DFT results

According to vdW-DF-cx, intermetallic RuRhPtNi [Pmmm] has a formation energy per atom of 0.08 eV/atom.
According to optB88-vdW, 3R-MoS2 [R3m] (at 6 GPa) has a lowest optical phonon frequency at Γ (imaginary shown as negative) of 288.3 cm-1.
According to rev-vdW-DF2, WMoS2Se2 [Pm] (+3% biaxial strain in the (001) plane, other dimensions held) has a calculated band gap Eg of 0.60 eV. As measured, WMoS2Se2 (alloy, P63/mmc) has an optical gap of 1.74 eV (nanostructure, UV-Vis absorbance).
According to GGA-PBE, the scandium aluminum nitride Sc5AlN6 [C2/m] (+1% uniaxial strain along [100]) has an energy difference ΔE with respect to the unstrained lattice of 1.168 meV/atom and a uniaxial tensile stress (negative in compression) of 3.371 GPa.